Calculated properties

Ni2Te (Cmcm) (+1% biaxial strain in the (010) plane) was studied in rVV10, where its density of states within about 0.2 eV of the Fermi level equals 1.240 states/eV per atom, its energy relative to the unstrained cell equals 0.991 meV/atom and its mean in-plane stress, positive in tension equals 0.774 GPa. LaAu2ZnCd (F222) was studied in WC, where its density of states within about 0.4 eV of the Fermi level equals 0.519 states/eV per atom. K4H2ClBr (P2/m) (+3% biaxial strain in the (001) plane) was studied in r2SCAN, where its volume equals 29.5 Å³/atom. Ir7Ga (Fm-3m) was studied in HSEsol, where its density of states within about 0.2 eV of the Fermi level equals 0.724 states/eV per atom. Within PBEsol on HSE06 bands with spin–orbit coupling, SrCa2P2 (P-3m1) is found to have an electron mobility at 300 K (mean over directions) of 30.56 cm²/(V s), an electron mobility at 300 K (in the basal plane) of 32.91 cm²/(V s), an electron mobility at 300 K (along c) of 25.86 cm²/(V s), a hole mobility at 300 K (mean over directions) of 15.16 cm²/(V s), a hole mobility at 300 K (in the basal plane) of 6.968 cm²/(V s) and a hole mobility at 300 K (along c) of 31.56 cm²/(V s). Within HSE06, BaPt3Cu2 (P6/mmm) is found to have a density of states within about 0.2 eV of the Fermi level of 0.215 states/eV per atom. Within r2SCAN, Ga5AlN6 (Cmmm) (+2% biaxial strain in the (001) plane, other dimensions held) (remark: without LO-TO splitting) is found to have a top optical phonon of 617 cm-1. Within SG4, Mg2HgZn5Te8 (P3m1) is found to have a volume of 29.9 Å³/atom. Within r2SCAN, Mo4C3 (I4/mmm) is found to have an energy of formation of -0.04 eV/atom. Sc2SiSe (R-3m) was studied in AM05, where its density of states within about 0.2 eV of the Fermi level equals 0.283 states/eV per atom and its mean Fermi velocity equals 4.813 10⁵ m/s. Within PET-OMAD-S (machine-learned potential), Cu2GaAlO4 (P-3m1) (at 8 GPa) is found to have a volume of 10.0 Å³/atom. NiAs-type niobium(II) sulfide was studied in r2SCAN, where its volume equals 15.6 Å³/atom. Measurements on NbS (P63/mmc) find a volume of 15.42 Å³/atom (diffraction).